Computed values

* RbCsSe3 (space group Cmc21, orthorhombic): HSE06 hybrid DFT computed minimum direct band gap 1.80 eV, computed energy gap including spin-orbit interaction 1.68 eV
* Sr3Ge4P6 (space group P21/m, monoclinic): r2SCAN meta-GGA computed minimum direct band gap 0.82 eV
* AlZn2AgS4 (space group I-42m, tetragonal): HSE06 hybrid DFT computed minimum direct band gap 3.09 eV, computed energy gap including spin-orbit interaction 3.09 eV
* TlFeO3 (space group Pnma): r2SCAN+U computed minimum direct band gap 1.07 eV
* Hf3Nd2O8Cl2 (space group Pbcn, orthorhombic): HSE06 hybrid DFT (remark: 4f levels left out) computed minimum direct band gap 6.26 eV
* orthorhombic BaGe2: HSE06 hybrid DFT computed minimum direct band gap 1.15 eV, computed energy gap including spin-orbit interaction 1.04 eV; vs lab value: band gap 1.0 eV (orthorhombic)
* Cd2CaP2 (space group P-3m1, trigonal): HSE06 hybrid DFT computed minimum direct band gap 1.60 eV; vs lab value: band gap 1.58 eV (powder, photoluminescence)
* Cd2Si2AsP3 (space group C2, monoclinic): r2SCAN meta-GGA computed minimum direct band gap 1.53 eV
* ordered CdTe0.5Se0.5 (space group P-4m2, tetragonal): HSE06 hybrid DFT computed minimum direct band gap 1.36 eV
* VYO4 (space group I41/amd, tetragonal): HSE06 hybrid DFT computed minimum direct band gap 4.49 eV, computed energy gap including spin-orbit interaction 4.49 eV; vs lab value: band gap 3.7 eV (host lattice of activated phosphor), band gap 3.78 eV (optical absorption)
* CaKAsO4 (space group Cmcm, orthorhombic): HSE06 hybrid DFT computed minimum direct band gap 5.76 eV
* ScGaO3 (space group C2/m): r2SCAN meta-GGA computed minimum direct band gap 4.19 eV